Simulation summary

r2SCAN predicts that hcp lutetium has a volume of 29.0 Å³ per atom. Experiment gives it a volume of 29.50 Å³/atom (diffraction).